Computed values

compound  symmetry  system  theory  remark  calculated band gap [eV]  experiment
(11-20) MgCdS2 surface  #160  6.1 Å film  HSE06@PBE  -  3.36  -
AlN  F-43m  (110) surface, 6.2 Å film  HSE06@PBE  -  3.78  bulk AlN (zinc blende, F-43m): band gap = 5.34 eV (indirect)
(100) ZrTiO4 surface  #119  3.9 Å film  LDA  -  3.45  bulk ZrTiO4 (alloy, Pbcn): band gap = 3.65 eV (diffuse reflectance at room temperature)
(100) Zn6SeTe5 surface  #5  19.1 Å film  HSE06@PBE  -  2.32  -
InSe  #2  -  r²SCAN+rVV10  -  0.92  InSe (phase not stated): band gap = 1.2 eV (direct, bulk)
AlInGa2S6  #146  -  HSEsol  -  1.86  -
HfGe3Se6S2  -  ultrathin sheet  PBE  -  0.00  -
Bi4Sb4S6Te3Se3  Pm  -  PBE+D3(BJ)  -  0.24  -
2H-WTe2  #194  ultrathin sheet, 3 layers  HSE06@PBE  -  1.32  WTe2 (6-layer polytype, Pmn21): band gap = 0.03 eV (film, doped, 2 layers, 10 K, ARPES)
CuZr  #166  -  PBE  -  0.00  -
BiSbS3  #160  -  HSE06@PBE  -  0.81  -
ferroelectric NaNO2  -  -  LAK  -  2.87  optical gap = 3.14 eV (single crystal, 298 K, approximate, optical absorption edge)
hawleyite (CdS)  -  -  HSE06  -  2.21  band gap = 2.42 eV (sphalerite, 298 K)
YBiSSe2  #160  ultrathin sheet, 2 layers  HSE06@PBE  -  1.12  -
InAlN2  P3m1  (11-20) surface, 9.9 Å film  HSE06@PBE  -  2.08  Al0.5In0.5N (alloy, wurtzite, P63mc): optical gap = 2.56 eV (film, sputtered on sapphire, degenerate n-type 10^20-10^21 cm-3, Burstein-Moss shifted)
(110) RuCuAl2 surface  #67  6.4 Å film  r2SCAN  -  0.00  -
Sc3AlN4  #166  -  HSE06  -  1.25  -
AlVC2  P63mc  (10-10) surface, 14.3 Å film  PBEsol  doubtful: the gap is so narrow that the bands may be crossed or inverted  0.02  -
AlGaAs2  #8  -  optB88-vdW  -  1.02  -
(11-20) YScInN3 surface  #156  6.6 Å film  r2SCAN  -  1.19  -
HfO2  Pca21  -  PBE  -  4.37  HfO2 (phase not stated): band gap = 5.6 eV (approximate, gate dielectric)
CdI2-type FeI2  -  ultrathin sheet, 3 layers  LDA (VWN)  not the ground state  0.00  -
MgAg2  Cmcm  (001) surface, 11.9 Å film  WC  -  0.00  -
GaAl2P2As  #8  -  PBE+D3(BJ)  -  1.54  -
(010) Ag3O4 surface  #14  13.8 Å film  r²SCAN+D3(BJ)  -  0.00  -
cubic BaSnO3  Pm-3m  -  r2SCAN  -  1.55  band gap = 2.99 eV (cubic perovskite, single crystal, 297 K, indirect, optical transmission)
(110) CoNiGeSi surface  #99  8.9 Å film  optB88-vdW  -  0.00  -
(10-10) GaAl5N6 surface  #157  4.7 Å film  PBE0@PBE  -  3.84  -
ZnCl2  Pna21  (100) surface, 9.6 Å film  RPBE  -  3.36  -
GaAlSb2  R3m  (11-20) surface, 8.7 Å film  PBE  -  0.68  -
InGaPAs  #8  -  HSE06@PBE  -  1.19  -
(11-20) Na5Cl4Br surface  #166  6.0 Å film  PBEsol  -  3.81  -